DFT results

With HSE06 hybrid DFT, we obtain for half-Heusler TiNiSn (space group F-43m) a calculated bandgap energy of 0.60 eV.

Calculations on the Sr2NiCu (0001) surface (space group P6_3/mmc, no. 194) (spin polarization neglected) with r2SCAN+rVV10 yield a surface energy of 0.36 J/m².

Calculations on AgAlS2 (space group P3m1, no. 156) with the RPA on the volume (on r2SCAN's orbitals) yield a RPA equilibrium volume of 18.30 Å3/atom. In the lab, it shows a volume of 18.14 Å³/atom (diffraction).

Calculations on åkermanite-type Ba2CoGe2O7 with r2SCAN+U yield a formation enthalpy of -2.38 eV/atom.

Calculations on Ca2ScSbO6 (space group P21/c) with r2SCAN meta-GGA yield a modulus of elasticity in shear of 95 GPa and a modulus of elasticity of 239 GPa.

With the RPA on the bulk modulus (on r2SCAN's orbitals), we obtain for Y2ZnSi3 (space group Imm2, no. 44) a B_0 (RPA) of 92 GPa.

With r2SCAN meta-GGA, we obtain for the layered LiRhO2 (0001) surface a surface energy of 0.92 J/m².

Calculations on Na3CoF6 (space group P2_1/c, no. 14) with HSE06 hybrid DFT yield a calculated smallest direct gap of 5.43 eV.

Calculations on BiSc(BO3)2 (space group R-3) with AFQMC on the volume (with the RPA's size correction) yield a B_0 (AFQMC) of 148.5 GPa, a volume from auxiliary-field quantum Monte Carlo of 11.32 Å3/atom and a volume correction ΔV/V from AFQMC of 0.1 %.

Calculations on Gd6NiTe2 (space group P-62m, no. 189) with GGA-PBEsol yield a mean atomic volume of 26.0 Å3/atom.

Calculations on TbTi2N (space group Cmmm, no. 65) with r2SCAN meta-GGA yield a formation enthalpy of -0.93 eV/atom.

With r2SCAN meta-GGA, we obtain for the ScHfSi2 (110) surface (space group Amm2, no. 38) a work function Φ of 4.10 eV.